First-principles data

formula	symmetry	system	method	result	measured
AuPd$_4$Sn	No. 12	+0.75% [001] uniaxial strain	r2SCAN	unit-cell edge length a 8.871 Å; lattice parameter b 3.916 Å; cell length c 5.856 Å; ρ 12.73 g/cm³; average nearest-neighbour interatomic distance 2.790 Å; shortest center-to-vertex distance in the Au coordination polyhedron 2.814 Å	-
NiSn4	I4/mmm	+1.2% biaxial strain in the (001) plane	r2SCAN	unit-cell edge length a 4.438 Å; cell length c 12.23 Å; ρ 7.355 g/cm³; average nearest-neighbour interatomic distance 2.714 Å; shortest center-to-vertex distance in the Sn coordination polyhedron 2.714 Å; d$_{max}$ from Sn to its first coordination shell 3.138 Å	-
As$_4$GeHg$_2$Si	No. 82	+2% [001] uniaxial strain	r2SCAN	unit-cell edge length a 5.900 Å; cell length c 11.44 Å; ρ 6.686 g/cm³; average nearest-neighbour interatomic distance 2.458 Å; shortest center-to-vertex distance in the Ge coordination polyhedron 2.462 Å; d$_{max}$ from Ge to its first coordination shell 2.462 Å	-
Cl$_2$FrK	No. 166	-	r2SCAN	unit-cell edge length a 4.698 Å; cell length c 23.77 Å; ρ 3.651 g/cm³; average nearest-neighbour interatomic distance 3.286 Å	-
RbKPdBr4	Pmmm	at 3 GPa	HSE06	unit-cell edge length a 4.182 Å; lattice parameter b 7.130 Å; cell length c 7.285 Å; ρ 4.209 g/cm³; average nearest-neighbour interatomic distance 2.681 Å; shortest center-to-vertex distance in the K coordination polyhedron 3.260 Å	-
BNaPt$_3$	No. 191	-	r2SCAN	unit-cell edge length a 5.552 Å; cell length c 5.535 Å; ρ 13.91 g/cm³; average nearest-neighbour interatomic distance 2.271 Å	a = 5.547, c = 5.504 Å (diffraction)
As$_2$BaHfO$_8$	No. 12	pressurized to 16 GPa	r2SCAN	unit-cell edge length a 7.464 Å; lattice parameter b 5.459 Å; cell length c 7.485 Å; ρ 6.552 g/cm³; average nearest-neighbour interatomic distance 1.772 Å; d$_{max}$ from O to its first coordination shell 1.680 Å	-
Br$_2$HK	No. 166	-2.4% [1-100] uniaxial strain	HSE06	unit-cell edge length a 5.114 Å; cell length c 19.31 Å; ρ 2.235 g/cm³; average nearest-neighbour interatomic distance 2.106 Å; shortest center-to-vertex distance in the Br coordination polyhedron 1.694 Å; d$_{max}$ from Br to its first coordination shell 1.694 Å	-
AgS$_2$Sb	No. 62	-	PBEsol	unit-cell edge length a 6.175 Å; lattice parameter b 3.852 Å; cell length c 15.25 Å; ρ 5.380 g/cm³; average nearest-neighbour interatomic distance 2.474 Å	AgS2Sb (miargyrite, C2/c): density 5.26 g/cm³
AlGaS$_4$Sr	No. 125	-	r2SCAN	unit-cell edge length a 7.485 Å; cell length c 5.947 Å; ρ 3.115 g/cm³; average nearest-neighbour interatomic distance 2.390 Å	-
GaAl3P2As2	Pmm2	at 4.5 GPa	r2SCAN	unit-cell edge length a 3.878 Å; lattice parameter b 3.878 Å; cell length c 10.94 Å; ρ 3.659 g/cm³; average nearest-neighbour interatomic distance 2.365 Å; shortest center-to-vertex distance in the Al coordination polyhedron 2.341 Å	-
CaGe2O5	P-1	+1% biaxial strain in the (100) plane	HSE06	unit-cell edge length a 5.435 Å; lattice parameter b 5.575 Å; cell length c 6.974 Å; ρ 4.752 g/cm³; average nearest-neighbour interatomic distance 1.841 Å; shortest center-to-vertex distance in the Ge coordination polyhedron 1.751 Å	CaGe2O5 (P-1): c = 6.862 Å (powder X-ray diffraction, on the paper's own axes); unstrained CaGe2O5 (phase not stated): density 4.86 g/cm³
Ag$_2$AlCaS$_4$	No. 121	-	r2SCAN	unit-cell edge length a 6.843 Å; cell length c 7.123 Å; ρ 4.092 g/cm³; average nearest-neighbour interatomic distance 2.407 Å	-
Mo$_4$Ta	No. 139	-	r2SCAN	unit-cell edge length a 3.175 Å; cell length c 15.94 Å; ρ 11.67 g/cm³; average nearest-neighbour interatomic distance 2.729 Å; mean separation ⟨d⟩ between tantalum and its 8 closest neighbors 2.787 Å	-
ScInAl2N4	P-4m2	at 5 GPa	r2SCAN	unit-cell edge length a 3.251 Å; cell length c 9.275 Å; ρ 4.569 g/cm³; average nearest-neighbour interatomic distance 1.952 Å; shortest center-to-vertex distance in the In coordination polyhedron 2.124 Å; d$_{max}$ from In to its first coordination shell 2.124 Å	-
C$_3$Si$_2$	No. 119	pressurized to 10 GPa	r2SCAN	unit-cell edge length a 2.933 Å; cell length c 21.08 Å; ρ 3.378 g/cm³; average nearest-neighbour interatomic distance 1.793 Å; shortest center-to-vertex distance in the Si coordination polyhedron 1.830 Å; d$_{max}$ from Si to its first coordination shell 1.838 Å	-
O$_3$Ti$_2$	No. 12	-	PBEsol	unit-cell edge length a 4.917 Å; lattice parameter b 8.892 Å; cell length c 2.921 Å; ρ 4.646 g/cm³; average nearest-neighbour interatomic distance 1.993 Å; mean separation ⟨d⟩ between oxygen and its 4 closest neighbors 2.025 Å	O3Ti2 (R-3c): density 4.53 g/cm³ (298 K)
AgAuCa$_2$Te$_6$Y$_2$	No. 38	(001) plane strained biaxially by -2%	r2SCAN	unit-cell edge length a 11.20 Å; lattice parameter b 4.217 Å; cell length c 14.72 Å; ρ 6.346 g/cm³; average nearest-neighbour interatomic distance 2.897 Å; shortest center-to-vertex distance in the Te coordination polyhedron 2.740 Å	-
3R-CCl$_2$Lu$_2$	-	pressurized to 3 GPa	r²SCAN+D3(BJ)	unit-cell edge length a 3.542 Å; cell length c 26.12 Å; ρ 7.600 g/cm³; average nearest-neighbour interatomic distance 2.515 Å; shortest center-to-vertex distance in the C coordination polyhedron 2.415 Å; d$_{max}$ from C to its first coordination shell 2.415 Å	CCl2Lu2 (3R, R-3m) at ambient pressure: a = 3.602, c = 27.16 Å
Ag$_4$CsKRb$_2$S$_4$	No. 12	(100) plane strained biaxially by +1%	HSE06	unit-cell edge length a 21.14 Å; lattice parameter b 4.437 Å; cell length c 7.718 Å; ρ 4.440 g/cm³; average nearest-neighbour interatomic distance 2.876 Å; shortest center-to-vertex distance in the S coordination polyhedron 2.543 Å	-
F$_8$Sn$_2$Zr	No. 12	-	rVV10	unit-cell edge length a 10.38 Å; lattice parameter b 7.701 Å; cell length c 4.975 Å; ρ 4.230 g/cm³; average nearest-neighbour interatomic distance 2.102 Å; β angle of the conventional unit cell 108.3 degrees	-
AlCdCuS$_3$	No. 8	(001) plane strained biaxially by +2%	HSE06	unit-cell edge length a 13.13 Å; lattice parameter b 3.927 Å; cell length c 5.443 Å; ρ 3.921 g/cm³; average nearest-neighbour interatomic distance 2.315 Å; shortest center-to-vertex distance in the Cd coordination polyhedron 2.522 Å	-
GeO$_6$Sr$_2$Ti	No. 225	-	PBEsol	unit-cell edge length a 7.688 Å; ρ 5.726 g/cm³; average nearest-neighbour interatomic distance 2.066 Å	-
Al$_3$GaN$_2$P$_2$	No. 156	(0001) plane strained biaxially by +3%	r2SCAN	unit-cell edge length a 3.608 Å; cell length c 11.33 Å; ρ 3.129 g/cm³; average nearest-neighbour interatomic distance 2.075 Å; shortest center-to-vertex distance in the Ga coordination polyhedron 1.920 Å; d$_{max}$ from Ga to its first coordination shell 2.138 Å	-